Computed values

rigid-ion Morse (force field) gives tetragonal barium titanium oxide (-0.75% biaxial strain in the (001) plane) (remark: doubtful) a volume of 13 Å³ per atom. In experiments on unstrained BaTiO3 (P4mm), the volume is 12.81 Å³/atom (298 K, diffraction).
PBE+U predicts that SrV2GeO6 in Cc has a volume of 13 Å³ per atom.
MACE-MPA-0 (machine-learned potential) gives rhombohedral Ag2 Nb1 O6 Ta1 in R3 a volume of 13 Å³ per atom.
rev-vdW-DF2 predicts that hexagonal Hf1 S2 Te2 W1 in P-6m2 has a volume of 23 Å³ per atom.
r2SCAN+rVV10 gives cubic BeSO4 (anhydrous beryllium sulfate) in F-43m a volume of 15 Å³ per atom. In experiments on BeSO4 (I-4), the volume is 11.59 Å³/atom (diffraction).
DFT-PBEsol gives tetragonal F2 Hf1 Te1 in P4/mmm (-2% biaxial strain in the (001) plane) a volume of 22 Å³ per atom.
DFT-PBE gives ScGaS3 in R3c a volume of 20 Å³ per atom.
PBE+U gives orthorhombic B7 Gd1 Mo1 Y2 in Cmcm a volume of 12 Å³ per atom.
vdW-DF-C09 gives tetragonal Co1 Fe2 Rh1 in P4/mmm a volume of 12 Å³ per atom.
rigid-ion Morse (force field) gives GeSiO4 in P2 (remark: doubtful: the cell may not be fully relaxed) a volume of 14 Å³ per atom.
DFT-PBEsol predicts that TaNbC2 in P-6m2 has a volume of 13 Å³ per atom.
DFT-PBE gives rhombohedral Mg1 O6 Zn1 Zr2 in R3 a volume of 12 Å³ per atom.